Relaxed structures from a DFT study of interstitial Ar in ZnSe (F-43m)

They can include metastable forms and reference structures, such as a clean host or a free molecule. Learned potentials proposed many of the starting structures, and made any amorphous part.

A periodic cell (ArSe27Zn27), relaxed in r2SCAN with forces of up to 0.12 eV/Å left:
55
Lattice="-8.4998 0 8.4998 0 8.4998 8.4998 -8.4998 8.4998 0" pbc="T T T"
Zn 0 0.002 0.001
Zn -2.823 2.822 0.025
Zn -5.679 5.677 0.026
Zn -2.82 0.027 2.822
Zn -5.665 2.837 2.836
Zn -0.022 2.822 2.826
Zn -8.474 5.677 2.823
Zn -5.677 8.479 2.825
Se -4.249 4.248 4.252
Se -7.081 7.076 4.252
Se -9.92 9.915 4.252
Zn -8.502 8.499 5.63
Zn -5.679 0.031 5.684
Zn -8.479 2.822 5.678
Zn -2.834 2.838 5.665
Zn -5.667 5.67 5.668
Zn -0.026 5.677 5.684
Zn -2.823 8.48 5.676
Zn -11.243 5.765 5.758
Zn -5.768 11.238 5.768
Se -7.08 4.243 7.081
Se -9.861 7.127 7.14
Se -4.247 7.075 7.082
Se -12.747 9.918 7.083
Se -7.135 9.851 7.14
Se -9.92 12.743 7.085
Zn -5.678 2.823 8.479
Zn -8.5 5.624 8.502
Zn -2.821 5.678 8.477
Zn -11.371 8.499 8.5
Zn -5.627 8.498 8.504
Zn -8.499 11.366 8.5
Se -12.745 12.743 9.802
Se -9.918 4.243 9.924
Se -12.75 7.075 9.921
Se -7.138 7.128 9.867
Se -15.583 9.91 9.919
Se -9.863 9.855 9.865
Se -4.249 9.915 9.924
Se -7.08 12.743 9.921
Se -9.913 15.579 9.918
Zn -11.237 11.246 11.228
Zn -11.332 5.67 11.333
Zn -5.761 5.772 11.254
Zn -8.5 8.502 11.373
Se -9.801 12.744 12.746
Se -9.917 7.074 12.753
Se -12.75 9.802 12.751
Se -7.079 9.916 12.752
Se -15.697 12.742 12.759
Ar -12.749 12.754 12.753
Se -12.749 15.702 12.756
Se -9.916 9.91 15.586
Se -15.583 15.579 15.587
Se -12.754 12.74 15.703

A periodic cell (ArSe27Zn27, charge +2), relaxed in r2SCAN:
55
Lattice="-8.4998 0 8.4998 0 8.4998 8.4998 -8.4998 8.4998 0" pbc="T T T"
Zn -5.69 5.663 0.06
Zn -0.289 0.133 0.288
Zn -2.899 0.64 2.899
Zn -5.711 2.844 2.914
Zn -2.878 5.658 2.881
Zn -5.718 8.453 2.896
Se -4.298 4.23 4.298
Se -7.13 7.013 4.286
Se -9.826 10.059 4.354
Zn -11.023 5.517 5.63
Zn -2.919 2.844 5.713
Zn -5.718 5.627 5.72
Zn -0.062 5.662 5.694
Zn -8.483 8.483 5.687
Zn -2.895 8.454 5.718
Zn -6.37 0.449 6.369
Se -7.127 4.189 7.134
Se -4.28 7.011 7.133
Se -9.924 7.085 7.075
Se -12.797 9.841 7.125
Se -7.058 9.913 7.06
Se -9.903 12.651 7.082
Zn -11.427 13.961 8.4
Zn -11.383 2.995 8.467
Zn -8.519 5.675 8.521
Zn -11.388 8.417 8.546
Zn -5.684 8.484 8.48
Zn -14.266 11.227 8.524
Zn -8.509 11.239 8.509
Se -4.347 10.06 9.823
Se -9.943 4.293 9.947
Se -7.07 7.088 9.926
Se -9.905 9.796 9.906
Se -12.733 12.501 9.852
Se -7.08 12.654 9.903
Se -12.802 7.053 9.973
Se -15.672 9.897 10.042
Se -10.045 15.246 10.053
Zn -5.636 5.515 11.024
Zn -11.339 11.146 11.34
Zn -8.469 2.99 11.386
Zn -8.545 8.42 11.388
Zn -8.396 13.961 11.43
Se -11.754 15.321 11.758
Se -9.846 12.499 12.733
Se -9.968 7.055 12.805
Se -7.122 9.845 12.798
Se -12.793 9.854 12.795
Se -15.506 12.864 12.754
Ar -13.724 15.464 13.718
Zn -14.157 11.363 14.157
Zn -8.518 11.232 14.268
Se -12.75 12.866 15.504
Se -10.038 9.901 15.672
Se -15.947 15.561 15.952

A periodic cell (ArSe27Zn27, charge +1, atomic moments summing to 0.8 μB), relaxed in r2SCAN with forces of up to 0.11 eV/Å left:
55
Lattice="-8.4998 0 8.4998 0 8.4998 8.4998 -8.4998 8.4998 0" pbc="T T T"
Zn -5.718 5.667 0.069
Zn -0.245 0.2 0.245
Zn -2.796 0.247 2.797
Zn -5.675 2.823 2.894
Zn -2.868 5.663 2.873
Zn -5.711 8.488 2.884
Se -4.288 4.236 4.289
Se -7.116 7.038 4.269
Se -9.894 9.961 4.303
Zn -2.898 2.823 5.676
Zn -5.707 5.653 5.706
Zn -0.07 5.666 5.721
Zn -8.503 8.48 5.681
Zn -2.884 8.489 5.711
Zn -6.394 0.498 6.395
Se -7.11 4.204 7.115
Se -9.93 7.042 7.065
Se -4.265 7.036 7.117
Se -12.781 9.836 7.108
Se -7.067 9.892 7.071
Se -9.921 12.656 7.088
Zn -11.403 2.937 8.505
Zn -8.517 5.662 8.521
Zn -11.367 8.406 8.528
Zn -5.678 8.48 8.502
Zn -14.207 11.269 8.499
Zn -8.506 11.252 8.506
Zn -11.34 14.084 8.46
Se -12.7 12.548 9.813
Se -9.946 4.269 9.949
Se -7.058 7.043 9.934
Se -9.9 9.795 9.905
Se -4.297 9.962 9.893
Se -7.085 12.658 9.923
Se -9.945 15.483 9.947
Se -12.8 7.06 9.967
Se -15.627 9.953 10.013
Zn -14.091 14.019 11.127
Zn -11.318 11.204 11.32
Zn -8.459 14.085 11.34
Zn -8.507 2.934 11.406
Zn -8.523 8.408 11.37
Se -12.004 15.1 12.008
Se -9.81 12.551 12.703
Se -9.961 7.062 12.805
Se -7.106 9.843 12.784
Se -12.778 9.892 12.78
Se -15.552 12.828 12.769
Ar -13.913 15.447 13.89
Zn -11.129 14.022 14.093
Zn -8.498 11.275 14.209
Zn -14.173 11.358 14.172
Se -10.01 9.956 15.627
Se -12.768 12.83 15.552
Se -15.964 15.584 15.97

A periodic cell (ArSe27Zn27, charge +2), relaxed in r2SCAN with forces of up to 0.14 eV/Å left:
55
Lattice="-8.4998 0 8.4998 0 8.4998 8.4998 -8.4998 8.4998 0" pbc="T T T"
Zn -8.506 8.455 0.085
Zn -8.471 11.343 2.899
Se -7.083 7.034 4.207
Se -9.96 9.888 4.213
Ar -3.549 5.316 4.302
Se -5.324 3.124 4.479
Zn -8.506 8.493 5.609
Zn -8.497 14.133 5.639
Zn -11.282 5.67 5.679
Zn -11.47 11.005 5.724
Zn -8.595 2.876 5.856
Zn -6.042 5.776 5.942
Zn -14.068 8.302 5.901
Se -10.078 12.704 6.899
Se -4.253 7.022 7.008
Se -7.083 9.905 7
Se -9.859 7.072 7.098
Se -7.143 4.195 7.308
Se -12.77 9.789 7.308
Zn -8.59 11.345 8.278
Zn -5.659 8.478 8.361
Zn -11.299 2.88 8.457
Zn -2.864 5.615 8.464
Zn -14.107 5.656 8.468
Zn -8.498 5.713 8.601
Zn -11.209 8.481 8.559
Zn -14.16 11.287 8.676
Se -7.21 12.779 9.726
Se -4.157 9.803 9.751
Se -12.704 7.087 9.912
Se -6.981 7.126 9.921
Se -9.83 9.988 9.908
Se -9.952 15.499 9.908
Se -9.904 4.249 9.976
Se -15.611 9.859 10.007
Se -12.717 12.74 9.965
Zn -5.628 11.358 10.664
Zn -10.66 6.315 10.883
Zn -8.231 8.738 11.216
Zn -8.526 14.124 11.332
Zn -11.335 16.942 11.325
Zn -14.109 8.501 11.366
Zn -11.287 11.347 11.361
Zn -14.121 14.178 11.366
Se -12.713 9.915 12.748
Se -9.59 7.385 12.758
Se -9.866 12.716 12.8
Se -15.551 12.757 12.755
Se -12.723 15.577 12.799
Se -6.973 9.911 13.127
Zn -14.136 11.339 14.149
Zn -11.319 8.543 14.159
Se -12.716 12.747 15.567
Se -9.92 9.858 15.662
Se -15.639 15.499 15.657

A periodic cell (ArSe27Zn27, charge +1, atomic moments summing to 0.7 μB), relaxed in r2SCAN with forces of up to 0.16 eV/Å left:
55
Lattice="-8.4998 0 8.4998 0 8.4998 8.4998 -8.4998 8.4998 0" pbc="T T T"
Zn -8.488 8.495 0.024
Zn -2.846 5.626 2.846
Zn -8.491 5.665 2.85
Zn -11.297 8.483 2.829
Zn -5.648 8.494 2.85
Se -4.205 4.167 4.231
Se -9.864 9.89 4.229
Se -7.048 7.053 4.254
Zn -5.622 5.611 5.596
Zn -11.306 5.667 5.686
Zn -8.467 8.477 5.653
Zn -11.276 11.282 5.656
Zn -2.985 8.63 5.828
Se -6.95 4.024 6.921
Se -9.845 7.041 7.082
Se -4.247 7.002 7.093
Se -12.679 9.837 7.056
Se -7.108 9.964 7.061
Se -9.881 12.713 7.069
Zn -8.401 5.4 8.202
Zn -5.593 8.681 8.419
Zn -11.322 2.869 8.504
Zn -14.122 5.676 8.523
Zn -11.292 8.467 8.515
Zn -14.087 11.23 8.492
Zn -8.471 11.373 8.542
Zn -11.27 14.116 8.502
Se -6.381 6.583 9.252
Se -9.862 4.235 9.874
Se -12.707 7.08 9.946
Se -15.548 9.894 9.922
Se -4.197 9.929 9.924
Se -10.005 10.044 9.941
Se -12.68 12.661 9.882
Se -7.057 12.765 9.934
Se -9.899 15.555 9.916
Ar -8.823 7.176 10.335
Zn -16.971 11.328 11.309
Zn -5.664 11.328 11.294
Zn -14.037 14.117 11.308
Zn -11.384 11.392 11.418
Zn -9.134 9.058 11.973
Se -7.03 9.826 12.719
Se -15.61 12.838 12.692
Se -12.705 15.554 12.739
Se -12.812 9.961 12.794
Se -9.885 12.732 12.781
Se -10.143 7.093 13.019
Zn -8.482 11.24 14.111
Zn -14.226 11.439 14.155
Zn -16.987 14.207 14.209
Zn -14.132 16.921 14.19
Se -9.902 9.925 15.619
Se -12.744 12.76 15.583
Se -15.56 15.574 15.624

A periodic cell (ArSe27Zn27, charge +1, atomic moments summing to 0.7 μB), relaxed in r2SCAN:
55
Lattice="-8.4998 0 8.4998 0 8.4998 8.4998 -8.4998 8.4998 0" pbc="T T T"
Zn -2.817 2.769 0.069
Zn -8.31 5.767 2.634
Zn -2.708 0.061 2.722
Zn -2.821 5.641 2.822
Se -4.227 4.207 4.218
Se -7.029 7.071 4.219
Se -9.859 9.892 4.235
Zn -10.695 6.199 4.998
Zn -5.601 0.045 5.645
Zn -8.42 2.86 5.633
Zn -5.618 5.649 5.631
Zn -8.537 8.392 5.638
Zn -11.291 11.328 5.63
Zn -8.495 14.133 5.642
Zn -2.835 8.473 5.652
Zn -5.941 11.042 5.702
Se -7.018 4.231 7.064
Se -9.934 6.972 7.09
Se -4.219 7.039 7.077
Se -12.704 9.922 7.064
Se -9.883 12.711 7.072
Se -7.222 9.679 7.166
Se -4.828 12.29 7.684
Zn -8.455 5.577 8.489
Zn -14.228 5.844 8.515
Zn -5.643 8.391 8.529
Zn -11.347 8.485 8.458
Zn -14.114 11.335 8.5
Zn -8.547 11.265 8.497
Zn -11.289 14.145 8.478
Se -9.835 15.608 9.807
Se -9.911 4.212 9.909
Se -7.088 6.998 9.932
Se -12.719 7.077 9.912
Se -9.911 9.82 9.913
Se -4.253 9.825 9.93
Se -15.557 9.912 9.87
Se -12.695 12.733 9.921
Se -7.043 12.659 9.858
Zn -8.486 8.441 11.342
Zn -14.15 8.508 11.288
Zn -16.962 11.322 11.303
Zn -11.286 11.277 11.286
Zn -5.641 11.278 11.339
Zn -14.131 14.144 11.323
Se -9.619 12.749 12.494
Se -12.696 15.731 12.607
Se -9.918 7.046 12.75
Se -12.768 9.859 12.746
Se -7.07 9.873 12.73
Se -15.572 12.693 12.763
Ar -12.385 12.836 13.671
Se -9.944 9.99 15.498
Se -15.578 15.617 15.498
Zn -8.485 8.591 16.886

A periodic cell (ArSe27Zn27, charge +1, atomic moments summing to 0.7 μB), relaxed in r2SCAN with forces of up to 0.11 eV/Å left:
55
Lattice="-8.4998 0 8.4998 0 8.4998 8.4998 -8.4998 8.4998 0" pbc="T T T"
Se -9.285 9.473 3.582
Se -6.913 6.886 4.128
Se -4.204 4.183 4.206
Zn -8.194 8.251 5.594
Zn -5.714 0.074 5.666
Zn -5.605 5.601 5.656
Zn -11.311 5.688 5.653
Ar -10.287 10.06 6.046
Zn -3.463 3.415 6.306
Se -7.075 9.901 7.037
Se -7.111 4.284 7.078
Se -9.87 7.083 7.051
Se -4.288 7.098 7.066
Se -9.949 12.926 7.194
Se -13.015 9.957 7.313
Zn -8.498 5.719 8.506
Zn -11.343 8.494 8.512
Zn -5.689 8.528 8.498
Zn -8.52 11.343 8.475
Zn -2.937 5.758 8.575
Zn -5.83 2.979 8.656
Se -9.92 4.284 9.884
Se -12.72 7.033 9.879
Se -7.09 7.121 9.933
Se -15.587 9.86 9.923
Se -9.949 9.945 9.888
Se -4.236 9.921 9.892
Se -7.055 12.705 9.859
Se -9.886 15.519 9.858
Se -12.81 12.815 9.996
Zn -2.822 8.471 11.217
Zn -8.406 3.042 11.271
Zn -11.29 5.696 11.336
Zn -14.09 8.476 11.293
Zn -8.526 8.548 11.306
Zn -5.69 11.292 11.308
Zn -11.358 11.357 11.329
Zn -8.498 14.093 11.268
Zn -5.665 5.799 11.416
Se -9.938 7.132 12.738
Se -12.761 9.919 12.732
Se -7.119 9.943 12.74
Se -9.924 12.75 12.731
Se -15.573 12.823 12.8
Se -12.696 15.702 12.797
Zn -8.547 5.75 14.158
Zn -11.355 8.534 14.169
Zn -14.156 11.345 14.154
Zn -8.527 11.355 14.167
Se -12.726 12.754 15.549
Se -9.917 9.916 15.58
Se -15.566 15.58 15.563
Zn -8.505 8.478 16.948
Zn -11.33 11.347 16.977
Zn -14.157 14.154 16.955

A periodic cell (ArSe27Zn27, charge +1, atomic moments summing to 0.7 μB), relaxed in r2SCAN with forces of up to 0.12 eV/Å left:
55
Lattice="-8.4998 0 8.4998 0 8.4998 8.4998 -8.4998 8.4998 0" pbc="T T T"
Zn -5.687 5.656 0.038
Zn -5.632 2.847 2.798
Zn -0.066 2.857 2.916
Zn -8.527 5.651 2.878
Zn -5.69 8.484 2.929
Se -4.225 4.429 4.033
Se -7.131 7.066 4.303
Se -9.972 9.9 4.326
Zn -2.249 3.495 5.098
Zn -8.52 2.841 5.705
Zn -11.341 5.673 5.693
Zn -5.685 5.688 5.667
Zn -8.485 8.523 5.737
Zn -2.831 8.51 5.68
Ar -4.045 3.389 6.893
Se -7.107 4.22 7.133
Se -9.91 7.077 7.102
Se -4.231 7.053 7.082
Se -7.048 9.919 7.096
Se -9.684 12.928 7.076
Se -13.227 9.32 7.585
Zn -11.334 2.861 8.505
Zn -8.477 5.687 8.508
Zn -5.644 8.486 8.495
Zn -0.086 8.482 8.541
Zn -8.451 11.342 8.484
Zn -11.321 14.185 8.536
Zn -11.229 8.443 8.591
Zn -14.437 11.275 8.787
Se -9.89 4.26 9.915
Se -7.07 7.105 9.924
Se -4.245 9.918 9.901
Se -9.913 9.972 9.909
Se -12.797 7.098 9.956
Se -12.781 12.719 9.96
Se -7.1 12.755 9.95
Se -9.954 15.56 9.983
Se -15.761 9.822 10.112
Zn -11.228 5.809 11.222
Zn -5.661 5.687 11.328
Zn -2.884 8.523 11.334
Zn -8.449 8.587 11.307
Zn -11.357 11.342 11.372
Se -9.869 7.167 12.721
Se -15.565 12.758 12.743
Se -12.758 9.909 12.78
Se -7.047 9.974 12.767
Se -9.935 12.734 12.787
Se -12.747 15.575 12.76
Zn -8.373 5.81 14.079
Zn -5.734 8.44 14.085
Zn -14.154 11.361 14.181
Se -9.931 9.911 15.609
Se -12.76 12.77 15.611
Se -15.606 15.596 15.651

A periodic cell (ArSe64Zn64), relaxed in r2SCAN:
129
Lattice="-11.333 0 11.333 0 11.333 11.333 -11.333 11.333 0" pbc="T T T"
Zn -5.652 5.651 0.044
Zn -8.517 8.517 0.044
Zn -2.835 0 2.836
Zn -5.659 2.833 2.832
Zn -8.501 5.668 2.835
Zn -2.832 5.66 2.833
Zn -11.334 8.509 2.832
Zn -5.667 8.501 2.834
Zn -8.507 11.336 2.832
Se -4.249 4.248 4.25
Se -9.917 9.916 4.249
Se -12.749 12.749 4.246
Se -7.083 7.082 4.25
Zn -5.649 0.047 5.65
Zn -14.122 8.518 5.649
Zn -8.5 2.837 5.667
Zn -2.832 2.833 5.659
Zn -11.333 5.668 5.666
Zn -5.666 5.668 5.666
Zn -0.043 5.651 5.652
Zn -8.501 8.502 5.666
Zn -2.834 8.502 5.668
Zn -11.334 11.336 5.66
Zn -5.667 11.334 5.667
Zn -8.516 14.125 5.652
Se -7.083 4.249 7.084
Se -9.917 7.082 7.083
Se -4.249 7.082 7.084
Se -12.734 9.927 7.083
Se -7.083 9.916 7.083
Se -9.929 12.733 7.083
Se -15.57 12.764 7.084
Se -12.765 15.569 7.084
Zn -8.517 0.048 8.519
Zn -11.335 2.834 8.508
Zn -5.667 2.837 8.501
Zn -14.124 5.652 8.516
Zn -8.501 5.668 8.501
Zn -2.834 5.668 8.501
Zn -11.333 8.501 8.5
Zn -5.666 8.502 8.501
Zn -0.045 8.518 8.519
Zn -8.5 11.334 8.5
Zn -2.832 11.336 8.508
Zn -14.144 11.357 8.483
Zn -11.356 14.144 8.483
Zn -5.652 14.126 8.515
Zn -16.898 8.608 8.601
Zn -8.607 16.899 8.607
Se -9.917 4.248 9.918
Se -12.735 7.081 9.929
Se -7.083 7.082 9.918
Se -9.914 9.913 9.915
Se -4.249 9.916 9.918
Se -12.749 12.747 9.925
Se -7.082 12.733 9.93
Se -18.416 12.765 9.931
Se -15.584 15.583 9.916
Se -12.765 18.415 9.931
Se -15.518 9.979 9.983
Se -9.982 15.514 9.983
Zn -11.331 0 11.332
Zn -14.169 2.838 11.331
Zn -8.508 2.834 11.336
Zn -11.335 5.661 11.335
Zn -5.666 5.668 11.333
Zn -8.5 8.502 11.333
Zn -2.832 8.509 11.335
Zn -11.329 11.329 11.33
Zn -5.659 11.336 11.335
Zn -14.17 14.17 11.33
Zn -14.145 8.482 11.356
Zn -17.018 11.357 11.356
Zn -8.482 14.145 11.357
Zn -11.356 17.017 11.356
Se -9.928 7.081 12.736
Se -7.082 9.927 12.736
Se -18.416 15.569 12.735
Se -15.57 18.415 12.735
Se -12.75 4.244 12.75
Se -15.571 7.081 12.766
Se -18.417 9.927 12.766
Se -12.749 9.922 12.751
Se -21.254 12.749 12.751
Se -15.575 12.747 12.751
Se -9.924 12.747 12.751
Se -4.245 12.749 12.75
Se -12.749 15.573 12.75
Se -7.083 15.569 12.767
Se -9.929 18.415 12.766
Se -12.749 21.253 12.75
Zn -8.516 5.651 14.124
Zn -11.356 8.482 14.145
Zn -5.649 8.518 14.123
Zn -8.482 11.357 14.145
Zn -17.018 14.145 14.144
Zn -14.144 17.018 14.144
Zn -11.331 2.837 14.169
Zn -14.17 11.33 14.171
Zn -11.33 14.171 14.171
Se -18.414 18.415 15.447
Se -9.981 9.979 15.519
Se -15.517 15.515 15.518
Se -12.765 7.081 15.573
Se -15.585 9.913 15.586
Se -18.417 12.733 15.572
Se -12.75 12.748 15.576
Se -7.083 12.764 15.572
Se -21.249 15.582 15.585
Se -9.915 15.583 15.585
Se -12.734 18.415 15.571
Se -15.583 21.249 15.584
Zn -8.602 8.61 16.903
Zn -16.895 16.902 16.889
Zn -11.356 11.357 17.018
Zn -14.144 14.145 17.018
Se -12.765 9.927 18.418
Se -15.571 12.733 18.418
Se -9.929 12.764 18.418
Se -18.417 15.448 18.416
Se -12.734 15.57 18.418
Se -21.386 18.414 18.421
Ar -18.416 18.417 18.417
Se -15.447 18.415 18.414
Se -18.416 21.388 18.418
Se -15.584 15.582 21.249
Se -12.75 12.749 21.255
Se -21.249 21.248 21.251
Se -18.418 18.414 21.387

A periodic cell (ArSe64Zn64, charge +2), relaxed in r2SCAN with forces of up to 0.11 eV/Å left:
129
Lattice="-11.333 0 11.333 0 11.333 11.333 -11.333 11.333 0" pbc="T T T"
Zn -2.879 2.844 0.059
Zn -0.214 0.033 0.214
Zn -5.668 3.002 2.786
Zn -8.506 5.715 2.825
Zn -11.307 8.501 2.846
Zn -2.865 0.165 2.865
Zn -0.059 2.844 2.879
Zn -8.523 11.352 2.851
Se -4.249 4.324 4.25
Se -7.092 7.111 4.248
Se -9.929 9.924 4.26
Se -12.791 12.774 4.324
Zn -5.72 0.673 5.722
Zn -8.536 2.956 5.694
Zn -2.786 3.002 5.669
Zn -11.298 5.636 5.684
Zn -5.67 5.724 5.67
Zn -13.995 8.316 5.689
Zn -8.502 8.514 5.675
Zn -11.331 11.325 5.686
Zn -5.666 11.33 5.665
Zn -8.503 14.147 5.657
Se -7.097 4.311 7.099
Se -9.925 7.087 7.084
Se -4.247 7.111 7.093
Se -12.759 9.889 7.065
Se -7.083 9.92 7.084
Se -9.919 12.742 7.083
Se -12.696 15.663 7.106
Se -15.48 12.953 7.17
Zn -11.394 2.863 8.548
Zn -5.695 2.956 8.538
Zn -8.534 5.7 8.534
Zn -2.824 5.716 8.506
Zn -16.599 8.255 8.546
Zn -11.332 8.495 8.509
Zn -5.675 8.514 8.502
Zn -14.126 11.343 8.474
Zn -8.497 11.335 8.497
Zn -2.851 11.352 8.524
Zn -5.656 14.147 8.503
Zn -11.301 14.194 8.49
Zn -14.081 5.536 8.568
Zn -9.082 0.529 9.082
Se -9.941 4.252 9.942
Se -12.752 7.074 9.92
Se -7.084 7.088 9.925
Se -9.909 9.907 9.91
Se -4.259 9.924 9.93
Se -15.565 9.954 9.886
Se -7.082 12.742 9.92
Se -12.718 12.757 9.885
Se -15.548 15.604 9.926
Se -9.885 15.622 9.886
Se -12.721 18.446 9.915
Se -18.415 12.805 9.961
Zn -5.684 5.637 11.298
Zn -16.996 5.722 11.303
Zn -19.816 8.542 11.34
Zn -14.145 8.52 11.333
Zn -8.508 8.496 11.332
Zn -2.847 8.5 11.308
Zn -11.308 11.347 11.308
Zn -5.686 11.325 11.331
Zn -14.143 14.148 11.308
Zn -8.489 14.194 11.302
Zn -11.318 17.008 11.318
Zn -8.548 2.862 11.394
Zn -11.366 5.667 11.366
Zn -17.023 11.32 11.351
Se -15.583 7.122 12.734
Se -12.728 9.937 12.727
Se -15.561 12.726 12.712
Se -9.884 12.757 12.719
Se -18.396 15.537 12.73
Se -12.708 15.548 12.709
Se -7.104 15.664 12.696
Se -15.528 18.319 12.673
Se -9.914 18.445 12.722
Se -12.78 4.254 12.781
Se -9.92 7.075 12.753
Se -18.426 9.935 12.767
Se -7.062 9.889 12.761
Se -21.304 12.763 12.8
Se -4.324 12.774 12.791
Se -12.91 21.215 12.911
Zn -5.687 8.317 13.998
Zn -8.567 5.537 14.081
Zn -11.335 8.52 14.144
Zn -8.473 11.342 14.126
Zn -16.986 14.113 14.14
Zn -11.307 14.148 14.142
Zn -14.129 16.929 14.128
Zn -14.16 5.728 14.161
Zn -16.993 8.518 14.17
Zn -14.154 11.325 14.153
Se -18.358 18.191 15.435
Se -7.168 12.953 15.48
Se -15.531 15.503 15.531
Se -9.924 15.604 15.549
Se -12.672 18.319 15.528
Se -15.532 20.93 15.536
Se -12.733 7.122 15.584
Se -15.574 9.932 15.575
Se -9.887 9.955 15.565
Se -18.411 12.742 15.578
Se -12.712 12.728 15.561
Se -21.276 15.563 15.602
Zn -8.555 8.249 16.597
Zn -11.304 5.72 16.996
Zn -14.17 8.518 16.993
Zn -11.351 11.323 17.023
Zn -14.141 14.113 16.985
Zn -16.961 16.853 16.96
Se -17.223 20.999 17.227
Se -12.765 9.936 18.427
Se -15.577 12.742 18.412
Se -9.96 12.807 18.416
Se -18.409 15.546 18.41
Se -12.73 15.537 18.396
Se -15.433 18.189 18.358
Se -21.18 18.49 18.38
Ar -19.22 21.175 19.213
Zn -11.34 8.543 19.817
Zn -19.791 17.016 19.792
Se -18.379 18.491 21.178
Se -12.799 12.763 21.305
Se -15.602 15.563 21.278
Se -21.458 21.298 21.461

A periodic cell (ArSe64Zn64, charge +1, atomic moments summing to 0.7 μB), relaxed in r2SCAN:
129
Lattice="-11.333 0 11.333 0 11.333 11.333 -11.333 11.333 0" pbc="T T T"
Zn -8.527 8.52 0.037
Zn -0.259 0.139 0.258
Zn -2.844 0.116 2.843
Zn -5.675 2.917 2.806
Zn -11.319 8.488 2.838
Zn -5.671 8.501 2.844
Zn -0.022 2.905 2.882
Zn -8.523 11.346 2.852
Se -4.248 4.286 4.248
Se -7.093 7.083 4.251
Se -9.926 9.912 4.252
Se -12.75 12.787 4.283
Zn -5.531 0.231 5.531
Zn -8.49 2.853 5.699
Zn -2.808 2.916 5.675
Zn -11.307 5.644 5.662
Zn -5.667 5.689 5.667
Zn -8.502 8.501 5.67
Zn -2.843 8.501 5.671
Zn -11.331 11.336 5.669
Zn -5.67 11.329 5.67
Se -7.091 4.269 7.091
Se -9.917 7.074 7.079
Se -4.25 7.083 7.094
Se -12.747 9.902 7.063
Se -7.082 9.908 7.083
Se -9.908 12.747 7.076
Se -15.542 12.811 7.1
Se -12.713 15.625 7.092
Zn -11.381 2.87 8.516
Zn -5.701 2.852 8.49
Zn -14.08 5.578 8.53
Zn -8.513 5.678 8.513
Zn -2.843 5.658 8.503
Zn -11.326 8.499 8.491
Zn -5.67 8.501 8.502
Zn -0.039 8.518 8.528
Zn -14.14 11.33 8.482
Zn -8.495 11.333 8.495
Zn -2.852 11.346 8.522
Zn -11.31 14.175 8.489
Zn -9.207 0.547 9.207
Se -9.928 4.249 9.93
Se -12.739 7.081 9.91
Se -7.079 7.074 9.917
Se -15.584 9.909 9.867
Se -9.906 9.906 9.906
Se -4.251 9.912 9.926
Se -12.727 12.742 9.894
Se -7.076 12.748 9.908
Se -15.582 15.547 9.908
Se -9.892 15.603 9.892
Se -12.748 18.392 9.921
Se -18.444 12.76 9.963
Zn -5.663 5.643 11.307
Zn -17.022 5.735 11.304
Zn -11.34 5.684 11.341
Zn -14.161 8.506 11.315
Zn -8.491 8.499 11.326
Zn -2.839 8.487 11.318
Zn -17.015 11.276 11.336
Zn -11.318 11.329 11.318
Zn -5.669 11.336 11.329
Zn -14.16 14.129 11.319
Zn -8.489 14.176 11.31
Zn -11.329 16.969 11.329
Zn -14.216 2.906 11.353
Zn -8.515 2.866 11.379
Se -15.588 7.111 12.739
Se -9.909 7.081 12.74
Se -12.731 9.905 12.732
Se -7.062 9.902 12.747
Se -15.574 12.694 12.718
Se -9.893 12.743 12.727
Se -4.283 12.787 12.749
Se -18.383 15.538 12.728
Se -12.73 15.532 12.731
Se -7.091 15.627 12.712
Se -15.548 18.357 12.709
Se -9.921 18.393 12.748
Se -12.762 4.28 12.761
Se -18.439 9.918 12.77
Se -21.286 12.798 12.812
Se -12.863 21.216 12.862
Zn -8.531 5.576 14.079
Zn -8.482 11.331 14.138
Zn -16.983 14.107 14.144
Zn -14.142 16.951 14.141
Zn -16.96 19.78 14.093
Zn -14.167 5.712 14.166
Zn -11.315 8.506 14.162
Zn -14.156 11.299 14.157
Zn -11.319 14.13 14.159
Zn -8.504 16.993 14.174
Se -18.341 18.226 15.411
Se -7.099 12.812 15.541
Se -15.536 15.5 15.537
Se -12.709 18.358 15.548
Se -15.502 21.196 15.502
Se -12.739 7.11 15.587
Se -15.586 9.912 15.587
Se -9.866 9.91 15.585
Se -18.417 12.743 15.584
Se -12.717 12.694 15.575
Se -9.908 15.548 15.582
Se -21.25 15.609 15.612
Zn -8.395 8.345 16.741
Zn -16.949 16.907 16.95
Zn -11.307 5.731 17.02
Zn -11.335 11.279 17.016
Zn -14.144 14.107 16.983
Zn -19.827 14.17 16.999
Zn -14.095 19.78 16.96
Se -17.607 20.758 17.608
Se -15.413 18.228 18.342
Se -12.768 9.918 18.439
Se -15.584 12.743 18.417
Se -9.964 12.765 18.445
Se -12.729 15.54 18.383
Se -18.407 15.587 18.407
Se -21.193 18.501 18.395
Ar -19.523 21.166 19.495
Zn -16.746 19.682 19.727
Zn -17 14.17 19.826
Zn -19.813 17.034 19.81
Se -15.613 15.611 21.249
Se -18.398 18.504 21.19
Se -12.812 12.8 21.286
Se -21.589 21.287 21.591
